Calculated properties

| compound | space group | case | theory | remark | result | lab value |
|---|---|---|---|---|---|---|
| Ba3 Ca1 Mg1(001) | Cmcm | t_film = 9.3 Å | DFT-HSE06 | doubtful: it includes the strain energy of another functional's geometry | surface energy 0.33 J m⁻² | - |
| Ge1 Pd2 | I4/mmm | Bi atom occupying a Ge lattice site, on 1 of 8 sublattice sites | MACE-MPA-0 (machine-learned potential) | doubtful: it relaxed to a cell whose proportions differ from the given one's by over 8% | substitutional energy 1.36 eV | - |
| Pt1 Rh2 | Pnma | - | DFT-r2SCAN | - | cell parameter a 5.438 Å; cell length b 3.853 Å; lattice parameter c 8.155 Å; mass density 15.59 g/cm^3; mean nearest-neighbor separation 2.694 Å; minimum interatomic distance 2.690 Å | - |
| Te1 Ti2 | I4/mmm | - | DFT-PBEsol | - | average volume per atom 17.7 Å³/atom | - |
| Pt1 Ru1 W2 | I4/mmm | neutral Pt vacancy, 32 atoms per supercell | DFT-r2SCAN | - | D(E) averaged from about 0.4 eV below to about 0.4 eV above E_F 0.535 states/eV per atom | - |
| B2 Cr2 Ni1 | Immm | Pt atom occupying a Ni lattice site, on 1 of 7 sublattice sites | DFT-r2SCAN | - | substitutional energy 1.29 eV | - |
| In1 Se3 Y1 | P2₁/m | - | DFT-r2SCAN | - | hole effective mass (harmonic mean over directions) 0.523 m₀ | - |
| Os1 Sb1 Ta1(110) | F-43m | t_film = 6.5 Å | HSEsol | - | calculated E_gap 0.00 eV | - |
| chalcopyrite CuAlS2 | I-42d | - | DFT-r2SCAN | - | cell parameter a 5.293 Å; lattice parameter c 10.47 Å; mass density 3.503 g/cm^3; mean nearest-neighbor separation 2.272 Å; avg. distance from Al to its 4 NNs 2.261 Å | a = 5.31, c = 10.42 Å (experimental value quoted from Hahn et al.), density 3.47 g/cm³ (chalcopyrite) |
| Nb2 S4 Se2 W1 | Cm | - | DFT (LDA) | - | D(E) averaged from about 0.2 eV below to about 0.2 eV above E_F 0.651 states/eV per atom | - |
| rock-salt PbSe | Fm-3m | - | r²SCAN+rVV10 | - | cell parameter a 6.140 Å | a = 6.12 Å (cubic, 298 K) |
| Sr3SiO | Imma | Sb substituting for Si, 1 in 8 | DFT-HSE06 | - | calculated maximum gap around the Fermi energy 0.338 eV; maximum atom-resolved spin moment 0.023 μB | Sr3SiO (Pnma): optical gap 0.84 eV (from a Tauc plot for a direct gap, at room temperature, by diffuse reflectance, on a pressed powder) |
| C1 Nb2 Ti1(10-10) | P6₃/mmc | t_film = 5.3 Å | DFT-r2SCAN | - | D(E) averaged from about 0.2 eV below to about 0.2 eV above E_F 0.797 states/eV per atom | - |
| Ruddlesden-Popper strontium orthotitanate(100) | - | t_film = 7.7 Å | DFT-r2SCAN | - | surface energy 1.11 J m⁻² | - |
| Ag5 La1 Zn7(100) | C2 | t_film = 9.1 Å | DFT-PBEsol | - | WF 4.22 eV | - |
| Ga2 Ti2 Y1(100) | I4/mmm | t_film = 6.0 Å | DFT-PBEsol | - | total magnetic moment per atom 0.49 μB/atom | - |
| Ge1 Pt1 Te1(010) | Pca2₁ | t_film = 6.3 Å | HISS | - | ionisation energy 5.63 eV | - |
| Al5 Co1 | I4/mcm | neutral Al-on-Co antisite defect, 24 atoms per supercell | DFT-HSE06 | - | D(E) averaged from about 0.4 eV below to about 0.4 eV above E_F 0.278 states/eV per atom | - |
| TiPtS4 | P-3m1 | Al substituting for Pt, 1 in 6 | MACE-MPA-0+D3(BJ) (machine-learned potential) | - | substitutional energy -1.50 eV | - |
| Ir3 Mo1 | P6₃/mmc | Sr atom occupying a Mo lattice site, on 1 of 6 sublattice sites | DFT-PBEsol | - | substitutional energy 3.18 eV | - |
| Co1 La1 Ni1 P2(100) | I-4m2 | t_film = 3.8 Å | DFT-r2SCAN | - | surface energy 1.25 J m⁻² | - |
| Au2 Ba1 O8 Sr4 | I4/mmm | - | DFT-PBEsol | - | average volume per atom 15.3 Å³/atom | - |
| Al1 Cr1 La3 S7 | P6₃ | neutral S interstitial, 24 atoms per supercell | PBEsol+DMFT | - | long-time d-shell moment in the paramagnet (maximum over sites) 3.800 μB; highest instantaneous on-site magnetic moment of the d electrons 3.926 μB | - |
| Ru4 Ta1 Ti3(110) | P4/mmm | t_film = 10.9 Å | DFT-r2SCAN | - | D(E) averaged from about 0.2 eV below to about 0.2 eV above E_F 0.634 states/eV per atom | - |